First-principles data

[HSE06] La3AuN3 (P4/mmm, tetragonal): average volume per atom = 18.3 Å³ per atom
[r2SCAN] AuAgGa2 (Cmcm, orthorhombic): average volume per atom = 17.4 Å³ per atom
[r2SCAN+rVV10] MgHfPtZn (P42/mmc, tetragonal): average volume per atom = 16.8 Å³ per atom
[BEEF-vdW] Y4Hf3Zr3O18 (Cm, monoclinic), external pressure of 7.5 GPa: average volume per atom = 13.8 Å³ per atom
[PBEsol] NiHg3 (Pm-3m, cubic): average volume per atom = 18.2 Å³ per atom
[PBEsol] MnMoF6 (P63/mmc, hexagonal): average volume per atom = 13.9 Å³ per atom
[PBEsol] MnCuNi2Al4 (P4/mmm, tetragonal): average volume per atom = 12.3 Å³ per atom
[PET-OMat-S (machine-learned potential)] Rb3NiH6 (Fm-3m): average volume per atom = 16.5 Å³ per atom
[r2SCAN+D3(BJ)] CTe2 (Pbcn, orthorhombic), external pressure of 1.5 GPa: average volume per atom = 30.2 Å³ per atom
[r2SCAN] Sr2MgSn3 (Cm, monoclinic): average volume per atom = 30.6 Å³ per atom
[PBEsol] La6AsP4Bi (C2/m, monoclinic): average volume per atom = 28.3 Å³ per atom
[PET-OMAD-S (machine-learned potential)] BaCu2O2 (I41/amd, tetragonal), -1.5% isotropic strain within the (110) plane: average volume per atom = 16.0 Å³ per atom; vs experiment: unstrained BaCu2O2 (I41/amd): volume 16.48 Å³/atom (diffraction)
[PET-OMat-S (machine-learned potential)] stannite Cu2CdSiTe4 (I-42m, tetragonal): average volume per atom = 28.7 Å³ per atom
[r2SCAN] ordered ScSi0.25Ge0.75 (P-1, triclinic), P-1 configuration, 25% heteroatomic pairs: average volume per atom = 18.9 Å³ per atom
[PET-OMAD-S (machine-learned potential)] PbZnSnS3 (P3m1): average volume per atom = 21.3 Å³ per atom
[r2SCAN+rVV10] Mn3Fe2IrSi6 (C2/m, monoclinic): average volume per atom = 10.8 Å³ per atom
[PBEsol] Co (Im-3m): average volume per atom = 10.6 Å³ per atom; vs experiment: Co (Fm-3m): volume 11.17 Å³/atom (diffraction)
[MACE-MPA-0 (machine-learned potential)] Mg4Zn4S7Se (P3m1, trigonal), -1.5% isotropic strain within the (10-10) plane: average volume per atom = 21.8 Å³ per atom
[PBEsol] ordered Ga0.25Al0.75As (R3m, rhombohedral), -1% isotropic strain within the (0001) plane: average volume per atom = 22.5 Å³ per atom
[PET-OMat-S (machine-learned potential)] VPtGa (P63/mmc, hexagonal) (remark: not the ground state): average volume per atom = 14.8 Å³ per atom
[r2SCAN] CsRb3Pb2Sb4 (Amm2, orthorhombic): average volume per atom = 44.4 Å³ per atom
[SevenNet-l3i5 (machine-learned potential)] 4H-ZnS, ε_[0001] = +1%, uniaxial: average volume per atom = 20.4 Å³ per atom; vs experiment: unstrained ZnS (4-layer polytype, P63mc): volume 19.81 Å³/atom (diffraction)
[PBEsol] Mg2Hf2Zr (I4/mmm, tetragonal): average volume per atom = 21.8 Å³ per atom
[PET-OMAD-S (machine-learned potential)] Hf2Ru (I4/mmm, tetragonal): average volume per atom = 18.1 Å³ per atom
[rev-vdW-DF2] SnAs4Se7 (P-3m1), +2.4% uniaxial strain along [11-20]: average volume per atom = 23.8 Å³ per atom
[BLYP] NbRuCu4 (F-43m, cubic): average volume per atom = 13.7 Å³ per atom
[r2SCAN+rVV10] Ni2S2ClI (Pmm2, orthorhombic): average volume per atom = 20.2 Å³ per atom
[r2SCAN] In2Te (Fmm2, orthorhombic): average volume per atom = 32.8 Å³ per atom
[LDA] CdMnTe2 (R3m, rhombohedral) (remark: not the ground state): average volume per atom = 31.6 Å³ per atom
[r2SCAN+D3(BJ)] MgSiO3 post-perovskite (Cmcm, orthorhombic), ε_[100] = -1.2%, uniaxial: average volume per atom = 7.9 Å³ per atom; vs experiment: unstrained MgSiO3 (Pbca): volume 10.41 Å³/atom (diffraction)
[r2SCAN] Mn6Te5S (R3, rhombohedral), ε_[11-20] = +1.6%, uniaxial: average volume per atom = 23.4 Å³ per atom
[PBEsol] Cu2GaAlO4 (P-3m1): average volume per atom = 10.4 Å³ per atom